Simulation summary

## wurtzite cadmium(II) selenide, biaxially strained by -0.5% in the (0001) plane
optB86b-vdW results
energy relative to the unstrained structure: 0.447 meV per atom
mean in-plane normal stress in the tension-positive convention: -0.378 GPa

## cubic double perovskite TaScBa2O6
hybrid DFT (HSE06) results
theoretical energy band gap: 4.65 eV
experiment: band gap 4.66 eV (powder, diffuse reflectance)

## Mg2GeO4 (magnesium orthogermanate) (#121)
MACE-MPA-0 (machine-learned potential) results
bulk modulus K: 78 GPa
experiment: Mg2GeO4 (olivine, Pnma): bulk modulus 122.6 GPa (298 K)

## 3R-MoSe2 (R3m)
HSE06+D3(BJ) results
theoretical minimum direct energy gap: 1.923 eV
experiment: MoSe2 (P63/mmc): smallest direct gap 1.55 eV (single crystal, 300 K, A exciton transition energy, exciton binding not added, piezoreflectance)

## ordered K0.5Li0.5NbO3 (#160)
RPA@r²SCAN results
E_f: -2.65 eV atom⁻¹

## CoV2 (#140)
hybrid DFT (HSE06) results
volume per atom: 12.2 A^3/atom

## AgZnSn (F-43m)
PET-OMAD-S (machine-learned potential) results
volume per atom: 20.7 A^3/atom

## GaAlB3N5 (R3m), -0.75% biaxial strain in the (0001) plane
hybrid DFT (HSE06) results
theoretical energy band gap: 3.50 eV

## Pt2Mn3 (#123), -2% [100] uniaxial strain
DFT (r2SCAN) results
remark: not the ground state
mean density of states in a window of roughly ±0.2 eV centred on EF: 0.372 states/eV per atom
spin polarization near EF: -33.72 %
maximum site-projected spin moment: 4.173 Bohr magnetons

## AlNi2Si (#225), cell parameters taken from Ru2AlSi
PBEsol+DMFT results
max. long-lived d moment (PM state): 0.022 Bohr magnetons
maximum equal-time d-shell moment: 0.948 Bohr magnetons
ratio of the quasiparticle effective mass to the band mass: 1.150

## Bi3Al2Ga2Sb (#5)
r²SCAN+rVV10 results
E_f: -0.04 eV atom⁻¹

## SnRb2BrI3 (#71)
HLE16 results
conduction-band effective mass: 0.21 mₑ

## AlNbTiC (#187)
SCAN+rVV10 results
volume per atom: 14.0 A^3/atom

## CuYP2 (#119)
DFT (PBEsol) results
volume per atom: 17.0 A^3/atom
experiment: CuYP2 (Cmme): volume 17.13 Å³/atom (diffraction)

## CuGePSe (R3m)
HSEsol results
theoretical energy band gap: 0.00 eV

## AuIn3P4 (#121)
DFT (PBEsol) results
remark: without LO-TO splitting
highest optical phonon frequency at Γ: 319 cm^-1

## ordered GaSe0.5S0.5 (#160), biaxially strained by -1% in the (0001) plane
PBEsol on HSE06 bands with spin–orbit coupling results
one-third of the trace of the electron mobility tensor at room temperature: 104.6 cm²/Vs
mean μe in the strained plane at room temperature: 101.7 cm²/Vs
electron mobility perpendicular to the strained plane at room temperature: 110.6 cm²/Vs
μp at room temperature (isotropic average): 74.94 cm²/Vs
in-plane averaged hole mobility μh (strained plane, T = 300 K): 23.81 cm²/Vs
μh,⊥ (⊥ to strained plane, T = 300 K): 177.2 cm²/Vs
experiment: GaSe0.5S0.5 (alloy, P63/mmc): electron mobility 80 cm²/(V s) (1.5e+12 carriers per cm³, 295 K, Hall mobility, Hall effect)

## CuInSiSe4 (I-4)
hybrid DFT (HSE06) results
theoretical minimum direct energy gap: 2.243 eV
directional harmonic mean hole mass ⟨1/mh*⟩⁻¹: 0.428 mₑ

## L12 Pt3Ni (Pm-3m), +2.25% shear strain between [110] and [001]
PBEsol+DMFT results
max. long-lived d moment (PM state): 0.483 Bohr magnetons
maximum equal-time d-shell moment: 1.076 Bohr magnetons
ratio of the quasiparticle effective mass to the band mass: 1.731

## ordered PbZnS1.5Te0.5 (#156)
WC results
theoretical energy band gap: 0.26 eV

## Al6P2AsSb3 (#156), biaxially strained by +1.5% in the (11-20) plane
PET-OMAD-S (machine-learned potential) results
volume per atom: 25.4 A^3/atom

## AgScF4 (#123)
r²SCAN+D3(BJ)-ATM results
remark: without LO-TO splitting
highest optical phonon frequency at Γ: 468 cm^-1

## Be2FrBO3F2 (#155)
M06-SX results
theoretical energy band gap: 7.50 eV

## Ga2Pt3Mn (#164)
r²SCAN+SOC results
remark: not the ground state
magnetic moment: 0.71 μ_B/atom